Computed values

* Ba1 Mn2 O5 Y1 (space group P4/nmm): r2SCAN+U averaged Ba self-IFC 89 N/m, averaged Y self-IFC 157 N/m, averaged Mn self-IFC 264 N/m, averaged O self-IFC 136 N/m
* Ba3Ga2Ge4O14 (space group P321): r2SCAN highest polar longitudinal optical phonon frequency 830 1/cm
* ZnSnSb2 (space group I-42d), at 300 K: r2SCAN+rVV10 lattice component of thermal conductivity (κl) 12 W/(m K), isotopically pure lattice thermal conductivity 12 W/(m K), lattice thermal conductivity at a grain size of 100 nm 5.1 W/(m K), lattice thermal diffusivity (D_lat) 9.4 mm²/s, volumetric heat capacity at constant volume 1.28 MJ/(m³ K), anharmonic phonon linewidth as a percentage of phonon frequency (weighted by heat capacity) 0.84; vs expt.: thermal conductivity = 4.1 W/(m K) (polycrystal, 85% dense, 295 K, less the electrons' part, laser flash)
* As1 Ba3 N1 (space group C2/m): HSE06 optical permittivity ε_opt 8.21, index of refraction 2.87, double refraction 0.250, sub-bandgap reflectance 0.233, αe 25.4 Å³ per formula unit
* ferroelectric orthorhombic ZrO₂: r2SCAN αV/3 at 200 K 6.1 ppm/K, αV/3 at 300 K 7.6 ppm/K, αV/3 at 400 K 8.3 ppm/K, αV/3 at 500 K 8.7 ppm/K, αV/3 at 700 K 9.1 ppm/K, αV/3 at 1000 K 9.3 ppm/K; vs expt.: ZrO2 (monoclinic, P21/c): linear thermal expansion coefficient = 8 10⁻⁶/K (approximate)
* LiCaAs (space group Pnma): r2SCAN √⟨u²⟩ per Cartesian component for Li at 298 K 0.122 Å, √⟨u²⟩ per Cartesian component for Ca at 298 K 0.099 Å, √⟨u²⟩ per Cartesian component for As at 298 K 0.089 Å
* LaVO4 (space group P4/nbm), electrons: HSE06 + spin-orbit coupling S at carrier concentration 1e+18 cm⁻³ and T = 900 K -716 μV K⁻¹, S at carrier concentration 1e+19 cm⁻³ and T = 900 K -518 μV K⁻¹, S at carrier concentration 1e+20 cm⁻³ and T = 900 K -326 μV K⁻¹, S at carrier concentration 1e+21 cm⁻³ and T = 900 K -164 μV K⁻¹
* O6 Pd1 Sb2 (space group P4₂/mnm), evaluated at temperature T = 300 K: r2SCAN phonon frequency below which 50% of the heat is carried 88 1/cm, phonon frequency below which 90% of the heat is carried 189 1/cm
* Ag1 In1 Te2 (space group P-4m2): r2SCAN + spin-orbit coupling (remark: The undoped crystal's own electrons and holes change the coefficient by 10 μV/K or more up to 10¹⁸ per cm³ at 300 K, up to 10¹⁹ at 600 K and up to 10²⁰ at 900 K, and the second set's often at heavier doping and lower temperature too. Those values, of which some even have their sign reversed, hang on the gap, and on giving electrons and holes the same relaxation time. r2SCAN usually makes a gap too narrow. HSE06 gives these bands a gap of 0.45 eV) thermoelectric power of the undoped crystal at 300 K -164 μV K⁻¹, thermoelectric power of the undoped crystal at 600 K -114 μV K⁻¹, thermoelectric power of the undoped crystal at 900 K -110 μV K⁻¹
* H6 Li2 O6 Sn1 (space group P2₁/c): r2SCAN static relative permittivity 6
* Ge1 Mn1 O1 Te1 (space group P2₁/m): r2SCAN (remark: has imaginary modes) lowest phonon frequency ω_min (imaginary shown as negative) -185 1/cm, upper limit of the phonon spectrum 565 1/cm, highest LO phonon frequency at Γ 565 1/cm
* Ca1 Cs1 N3 O6 (space group R3): r2SCAN (remark: signs depend on the cell's orientation) piezoelectric modulus e11 -0.06 C/m2, piezoelectric modulus e14 -0.02 C/m2, piezoelectric modulus e15 -0.05 C/m2, piezoelectric modulus e22 0.03 C/m2, piezoelectric modulus e31 -0.02 C/m2, piezoelectric modulus e33 0.01 C/m2
* In6 S2 Se3 (space group R-3m): r2SCAN+rVV10 (remark: without LO-TO splitting) top zone-centre optical mode 210 1/cm
* saltonseaite (K₃NaMnCl₆): r2SCAN+U+rVV10 upper limit of the phonon spectrum 258 1/cm, highest LO phonon frequency at Γ 258 1/cm, phonon band center 138 1/cm, θD (from mean phonon frequency) 265 K, largest frequency gap in the phonon band structure 0 1/cm, ZPE 25.7 meV/atom
* Ca1 Ge2 O7 Ti1 (space group C2): r2SCAN minimum Ge–O interatomic distance 1.72 Å, minimum Ti–O interatomic distance 1.92 Å, minimum Ca–O interatomic distance 2.25 Å
* Zr2Al4C5 (space group R-3m): HSE06 + spin-orbit coupling Seebeck coefficient at zero doping and 300 K with 1/τ(E) ∝ DOS(E) -41 μV K⁻¹, Seebeck coefficient at zero doping and 600 K with 1/τ(E) ∝ DOS(E) -62 μV K⁻¹, Seebeck coefficient at zero doping and 900 K with 1/τ(E) ∝ DOS(E) -72 μV K⁻¹
* 12R-Ba₄CeMn₃O₁₂: r2SCAN+U averaged Ba self-IFC 83 N/m, averaged Ce self-IFC 340 N/m, averaged Mn self-IFC 454 N/m, averaged O self-IFC 170 N/m
* Ca2 Cu2 Ga1 (space group Immm): r2SCAN temperature coefficient of resistivity at 300 K 0.35 % per K, electrical resistivity at 77 K 3.5 micro-ohm cm, ρ_wire (8 nm, 300 K, best of three axes) 17 micro-ohm cm, 300 K current-weighted mean free path of conduction electrons 8.9 nm, Drude scattering time τ at 300 K 13 fs, κe (Wiedemann–Franz, 300 K) 38 W/(m K)
* Na1 O12 Sb3 Sr4 (space group P2₁/c): r2SCAN mean phonon frequency ⟨ω⟩ for Na atoms 268 1/cm, mean phonon frequency ⟨ω⟩ for Sr atoms 131 1/cm, mean phonon frequency ⟨ω⟩ for Sb atoms 234 1/cm, mean phonon frequency ⟨ω⟩ for O atoms 406 1/cm
* B2 K2 Se7 (space group C2/c), evaluated at temperature T = 300 K: r2SCAN+rVV10 κph ∥ a 0.92 W/(m K), lattice thermal conductivity κl in the b direction 0.60 W/(m K), κL along c 0.80 W/(m K)
* Ca5 Mn1 S6 (space group C2/m), evaluated at temperature T = 300 K: r2SCAN lattice component of thermal conductivity (κl) 3.6 W/(m K), isotopically pure lattice thermal conductivity 3.6 W/(m K), lattice thermal conductivity at a grain size of 100 nm 2.6 W/(m K), lattice thermal diffusivity (D_lat) 2.1 mm²/s, volumetric heat capacity at constant volume 1.73 MJ/(m³ K), anharmonic phonon linewidth as a percentage of phonon frequency (weighted by heat capacity) 3.8
* Ir1 Si1 Te1 (space group P2₁/c): r2SCAN mean phonon frequency ⟨ω⟩ for Ir atoms 149 1/cm, mean phonon frequency ⟨ω⟩ for Si atoms 344 1/cm, mean phonon frequency ⟨ω⟩ for Te atoms 154 1/cm
* Ga1 In1 O2 (space group R-3m): r2SCAN √⟨u²⟩ per Cartesian component for In at 298 K 0.081 Å, √⟨u²⟩ per Cartesian component for Ga at 298 K 0.062 Å, √⟨u²⟩ per Cartesian component for O at 298 K 0.068 Å
* F4 Sn1 Zn1 (space group P-1), electron transport: HSE06 + spin-orbit coupling peak relaxation-time-normalized power factor at 300 K with S at least 100 μV K⁻¹ in absolute value 3.8 ×10¹⁰ W/(m K² s), peak relaxation-time-normalized power factor at 600 K with S at least 100 μV K⁻¹ in absolute value 12 ×10¹⁰ W/(m K² s)